formula, space group, case, functional, remark, result, measured
tetragonal barium aluminum tantalum oxide Ba2AlTaO6, P4/mmm, -, DFT-PBEsol, -, mean atomic volume 12.8 Å3/atom, -
Tl6MnO4, P63mc, -, PBE+U, -, mean atomic volume 28.5 Å3/atom, -
Bi2STe2, R3m, -, DFT (LDA), doubtful: it includes the strain energy of another functional's geometry, E_form -0.26 eV/atom, -
Zn4AlVO8, P2/m, -, DFT-PBE, -, min. Al–1NN distance 1.919 angstrom; maximum distance from Al to its first-shell neighbors 1.960 angstrom, -
ZrHfO4, C2/m, -, MACE-MPA-0 (machine-learned potential), without LO-TO splitting, highest Γ-point phonon frequency 689 cm-1, -
monoclinic Ge2Si5C5, Cm, -, revPBE+D3(BJ), -, density of states within about 0.4 eV of the Fermi energy 0.282 states/eV per atom, -
orthorhombic intermetallic Nd2Mn3Ga9, Cmcm, -, DFT-PBE, -, E_form -0.34 eV/atom, -
trigonal platinum sulfide PtS2, P-3m1, +1.6% biaxial strain in the (0001) plane, r2SCAN+D3(BJ)-ATM, doubtful: it relaxed to a cell whose proportions differ from the given one's by over 8%, mean atomic volume 18.9 Å3/atom, unstrained PtS2 (P-3m1): volume 18.26 Å³/atom (diffraction)
orthorhombic CdZnSSe, Pmm2, +2% biaxial strain in the (010) plane, DFT-PBE, -, lowest optical-branch frequency at the BZ center (negative for an imaginary mode) 59.01 cm-1, -
tetragonal SnGeS4, I-4, +1.6% uniaxial strain along [100], DFT-PBEsol, -, c-axis length 9.270 angstrom; crystal density 3.443 g/cc; average nearest-neighbor distance ⟨d_NN⟩ 2.255 angstrom; min. S–1NN distance 2.222 angstrom; maximum distance from S to its first-shell neighbors 2.419 angstrom; average lateral strain -0.297 %, -
WTiV2O8, Pm, -, DFT-PBE, -, mean atomic volume 10.7 Å3/atom, -
tetragonal potassium scandium titanium oxide KScTi2O6, I-42m, -, DFT-PBE, without LO-TO splitting, highest Γ-point phonon frequency 761 cm-1, -
tetragonal scandium tantalum vanadium oxide Sc2TaVO8, I-4, -1.5% biaxial strain in the (001) plane, DFT (r2SCAN), -, strain perpendicular to the (001) plane 1.175 %, -
Mo3S4Se2, -, 2D sheet, DFT-PBEsol, doubtful, IP 5.48 eV, -
monoclinic Al3PAsSb, Cm, -, PET-OMat-S (machine-learned potential), -, mean atomic volume 24.7 Å3/atom, -
orthorhombic TiF2Br2, Cmmm, +2% biaxial strain in the (010) plane, PBE+D3(BJ), -, a 3.988 angstrom; b 15.94 angstrom; c-axis length 3.983 angstrom; crystal density 3.222 g/cc; average nearest-neighbor distance ⟨d_NN⟩ 2.155 angstrom; min. Br–1NN distance 2.398 angstrom, -